## spinel CuCr2Se4
DFT (PBEsol) results
average volume per atom: 19.1 Å^3/atom
expt.: volume 19.72 Å³/atom (293 K, diffraction)

## KSr2AsI2 in P-6m2
DFT (PBEsol) results
ΔEf: -1.46 eV per atom

## Ta3AlC2 in P63/mmc, -0.75% uniaxial strain along [0001]
r2SCAN meta-GGA results
average volume per atom: 13.2 Å^3/atom
expt.: unstrained Ta3AlC2 (P63/mmc): volume 13.18 Å³/atom (293 K, diffraction)

## Sn2CdZnO4 in P4/mmm
MACE-MPA-0 (machine-learned potential) results
average volume per atom: 14.7 Å^3/atom

## Fe-Pd-Pt compound FePdPt2 in Pmmm, orthorhombic, [010]–[100] shear strain: +2.25%
DFT (PBEsol) results
mean nearest-neighbour distance: 2.677 Å
shortest Pt–neighbor distance in the first coordination shell: 2.677 Å
longest Pt–neighbour distance in the first coordination sphere: 2.738 Å

## GaAlAsSb in Pmm2, orthorhombic
DFT (PBEsol) results
remark: without LO-TO splitting
highest Γ-point phonon frequency: 342 cm^-1

## zirconium tungsten nitride (ZrWN2) in R-3m, rhombohedral
PW91 results
N(E) within ~0.2 eV of EF: 0.474 states/eV per atom
mean Fermi velocity ⟨vF⟩: 6.032 10⁵ m/s

## Fe-Co compound Fe5Co3 in Im-3m, cubic, (111) in-plane biaxial strain of -1.5%
DFT (PBEsol) results
average volume per atom: 10.8 Å^3/atom

## lanthanum nickel aluminum oxide (La2NiAlO6) in P4/mmm, tetragonal
DFT (PBE) results
net spin moment: 0.02 μB/atom

## Al2CS in R3m, rhombohedral, -3% equibiaxial strain in (0001), other strain components zero
DFT (PBE) results
εs: 11.1

## gold phosphide (Au2P3) in C2/m, monoclinic
DFT (PBE) results
average volume per atom: 19.6 Å^3/atom
expt.: volume 18.77 Å³/atom (diffraction)

## Cs2SnGeBr3Cl3 in Pmmm, orthorhombic, (001) in-plane biaxial strain of +3%
DFT (PBEsol) results
calculated smallest direct gap: 0.222 eV

## Hf-Cu compound HfCu3 in P63/mmc, hexagonal
r2SCAN meta-GGA results
average volume per atom: 14.3 Å^3/atom

## indium aluminum nitride (InAlN2) in P3m1, trigonal
PBEsol+D3(BJ) results
compression modulus: 163 GPa

## potassium sodium nickel fluoride (KNaNiF4) in I4mm, tetragonal, -2% axial strain in the [110] direction
PW91 results
calculated electronic band gap: 0.78 eV

## ramsdellite MnO2 in Pnma, orthorhombic
DFT-LDA results
remark: doubtful: it includes the strain energy of another functional's geometry
ΔEf: -1.96 eV per atom
expt.: formation enthalpy -520.1 kJ/mol (orthorhombic, 298 K)